Calculated properties

Cs2BeSiO4 (Imm2) by r2SCAN+rVV10 => density 4.31 g/cm³, energy above competing phases 33 meV/atom, cohesive energy 5.34 eV/atom
Sr2LaTaO6 (P21/c) by r2SCAN+rVV10 => volume 14.9 Å³/atom
Ba2AgCoS4 (P21/m) by r2SCAN+rVV10 => formation energy -1.37 eV/atom
calcite-type indium orthoborate by HSE06 => calculated band gap 4.71 eV [observed: band gap = 5.4 eV (powder)]
V2MoZn (Fm-3m) by r²SCAN => density 7.67 g/cm³, cohesive energy 4.17 eV/atom, states at Fermi level 0.034 per eV per atom
RbInTe2 (I4/mcm) by r2SCAN+rVV10 => volume 35.9 Å³/atom
CeSnF7 (P21) by r2SCAN+U => volume 16.5 Å³/atom
CoMnF4 (P2/m) by r2SCAN+U => formation energy -2.60 eV/atom
K5Tl3Gd2O10 (R-3m) by r²SCAN => volume 16.1 Å³/atom
Cs2PbBr6 (Fm-3m) by PBE => formation energy -1.13 eV/atom
lithium iron arsenide (Pnma) by PBE => formation energy -0.39 eV/atom
TlAgHg3S4 (C2) by r2SCAN+rVV10 => calculated band gap 0.38 eV
MgFeO2 (I41/amd) by PBE+U => density 4.55 g/cm³
Na4VO4F (P21) by DD-r2SCANH => calculated band gap 8.51 eV
MnCuGe (Pnma) by r²SCAN => shear modulus 42 GPa, Young's modulus 111 GPa
Mn5Cl6 (P-31m) by r²SCAN => density 2.15 g/cm³, energy above competing phases 402 meV/atom, cohesive energy 3.10 eV/atom